First-principles data

HSE12 run on Pb2SeTe (100) surface (Pmmn), 13.3 Å thick finished: calculated minimum vertical band gap = 1.280 eV; vs experimental value: bulk PbSe0.5Te0.5 (alloy, Fm-3m): band gap 0.3 eV (300 K, optical gap)
HSE06 hybrid DFT run on Rb2NaAs (P63/mmc) finished: calculated minimum vertical band gap = 0.619 eV
HSE06 hybrid DFT run on Fr4RbBr5 (Immm), (100) surface, 10.2 Å film finished: calculated minimum vertical band gap = 4.575 eV
r2SCAN meta-GGA run on HgZn2Te3 (I-4m2) finished: calculated minimum vertical band gap = 0.832 eV
HISS run on In5P2As3 (C2) finished: calculated minimum vertical band gap = 1.081 eV; vs experimental value: In5P2As3 (alloy, F-43m): band gap 0.79 eV (film, 77 K, photoluminescence)
HSE06 hybrid DFT run on CuIrS2 (R-3m), (11-20) surface, 7.1 Å film finished: calculated minimum vertical band gap = 1.200 eV
DFT (PBEsol) run on MgF2 (Pbcn) finished: calculated minimum vertical band gap = 7.066 eV; vs experimental value: MgF2 (P42/mnm): band gap 12.0 eV
HISS run on LaPtI (P-3m1) finished: calculated minimum vertical band gap = 1.559 eV, direction-averaged hole mass m_h (harmonic mean) = 0.698 mₑ
HISS run on CaZnAsH (R-3m) finished: calculated minimum vertical band gap = 2.926 eV, direction-averaged hole mass m_h (harmonic mean) = 0.236 mₑ
r2SCAN meta-GGA run on BaZn2Sb2 (Pnma) (remark: doubtful: the gap is so narrow that the bands may be crossed or inverted) finished: calculated minimum vertical band gap = 0.088 eV
HSE06+D3(BJ) run on InGa5Te4S2 (Cm) finished: calculated minimum vertical band gap = 1.606 eV, direction-averaged hole mass m_h (harmonic mean) = 0.533 mₑ
HISS+SOC run on Cs2SrSn2S4 (C2/m), (100) surface, 7.9 Å film finished: calculated minimum vertical band gap = 2.653 eV
HISS run on Cd2HgS2Te (100) surface (Imm2), 12.9 Å thick finished: calculated minimum vertical band gap = 2.227 eV
HSE06 hybrid DFT run on SnSi2Ge3 (C2/m) finished: calculated minimum vertical band gap = 0.453 eV, direction-averaged hole mass m_h (harmonic mean) = 0.119 mₑ
r2SCAN meta-GGA run on Ca2CdSb2 (110) surface (Pnma), 7.7 Å thick finished: calculated minimum vertical band gap = 0.653 eV
HSE06 hybrid DFT run on SnSe (110) surface (I4/mmm), 6.0 Å thick finished: calculated minimum vertical band gap = 0.932 eV; vs experimental value: bulk SnSe (orthorhombic layered, Pnma): smallest direct gap 1.06 eV (single crystal, 300 K, spectroscopic ellipsometry)